{"compound": "spinel manganese gallium oxide", "method": "HSE", "ν of the strongest IR band at the HSE06 level [cm⁻¹]": 388, "band strength A of the most intense infrared absorption with the HSE06 hybrid functional [km/mol per formula unit]": 2626, "ΣI_IR/V (all modes, HSE06) [km/mol per Å³]": 59.03, "HSE06 intensity of the strongest IR band as a share of the total IR intensity [%]": 59, "highest zone-centre vibrational wavenumber from HSE06, excluding the LO shift [cm⁻¹]": 712}
{"compound": "Cu3In2CrO6", "space_group": "P63/mcm", "method": "HSE", "ν of the strongest IR band at the HSE06 level [cm⁻¹]": 436, "band strength A of the most intense infrared absorption with the HSE06 hybrid functional [km/mol per formula unit]": 3051, "ΣI_IR/V (all modes, HSE06) [km/mol per Å³]": 36.83, "HSE06 intensity of the strongest IR band as a share of the total IR intensity [%]": 54, "highest zone-centre vibrational wavenumber from HSE06, excluding the LO shift [cm⁻¹]": 737}
{"compound": "monoclinic UMgLi₃O₄N", "space_group": "#8", "method": "HSE", "ν of the strongest IR band at the HSE06 level [cm⁻¹]": 552, "band strength A of the most intense infrared absorption with the HSE06 hybrid functional [km/mol per formula unit]": 4213, "ΣI_IR/V (all modes, HSE06) [km/mol per Å³]": 109.61, "HSE06 intensity of the strongest IR band as a share of the total IR intensity [%]": 38, "highest zone-centre vibrational wavenumber from HSE06, excluding the LO shift [cm⁻¹]": 701}
{"compound": "tetragonal NiCuO₂", "space_group": "#141", "method": "HSE", "ν of the strongest IR band at the HSE06 level [cm⁻¹]": 455, "band strength A of the most intense infrared absorption with the HSE06 hybrid functional [km/mol per formula unit]": 1542, "ΣI_IR/V (all modes, HSE06) [km/mol per Å³]": 55.67, "HSE06 intensity of the strongest IR band as a share of the total IR intensity [%]": 73, "highest zone-centre vibrational wavenumber from HSE06, excluding the LO shift [cm⁻¹]": 596}
{"compound": "orthorhombic IBr (iodine(I) bromide)", "space_group": "#62", "method": "HSE06+D3", "ν of the strongest IR band at the HSE06 level [cm⁻¹]": 227, "band strength A of the most intense infrared absorption with the HSE06 hybrid functional [km/mol per formula unit]": 64, "ΣI_IR/V (all modes, HSE06) [km/mol per Å³]": 2.27, "HSE06 intensity of the strongest IR band as a share of the total IR intensity [%]": 41, "highest zone-centre vibrational wavenumber from HSE06, excluding the LO shift [cm⁻¹]": 235}
{"compound": "delafossite CuGaO2", "space_group": "R-3m", "method": "HSE", "ν of the strongest IR band at the HSE06 level [cm⁻¹]": 379, "band strength A of the most intense infrared absorption with the HSE06 hybrid functional [km/mol per formula unit]": 1386, "ΣI_IR/V (all modes, HSE06) [km/mol per Å³]": 47.58, "HSE06 intensity of the strongest IR band as a share of the total IR intensity [%]": 66, "highest zone-centre vibrational wavenumber from HSE06, excluding the LO shift [cm⁻¹]": 729, "measured": "highest zone-centre phonon 729 cm⁻¹ (rhombohedral delafossite, Raman spectroscopy)"}
{"compound": "triclinic Rb₂Si₄O₉", "space_group": "#2", "method": "HSE", "ν of the strongest IR band at the HSE06 level [cm⁻¹]": 1004, "band strength A of the most intense infrared absorption with the HSE06 hybrid functional [km/mol per formula unit]": 1399, "ΣI_IR/V (all modes, HSE06) [km/mol per Å³]": 34.53, "HSE06 intensity of the strongest IR band as a share of the total IR intensity [%]": 15, "highest zone-centre vibrational wavenumber from HSE06, excluding the LO shift [cm⁻¹]": 1149}
{"compound": "monoclinic ZnHgCuAgBr₆", "space_group": "#5", "method": "HSE", "remark": "relaxed again to a volume 12% larger than its try's", "ν of the strongest IR band at the HSE06 level [cm⁻¹]": 200, "highest zone-centre vibrational wavenumber from HSE06, excluding the LO shift [cm⁻¹]": 208}